DFT results

In experiments on TiSi2 (Cmcm), the density is 3.85 g/cm³ (C49, X-ray). In experiments on TiSi2 (Cmcm), a = 3.55, b = 13.49, c = 3.55 Å (film, X-ray diffraction, on the paper's own axes). DFT-r2SCAN predicts that C49 TiSi2 in Cmcm, No. 63 has an a of 3.529 Å, a b-axis lattice constant of 13.54 Å, a lattice parameter c of 3.565 Å, a mass density of 4.057 g/cm³ and a nearest-neighbor distance averaged over all atoms of 2.489 Å.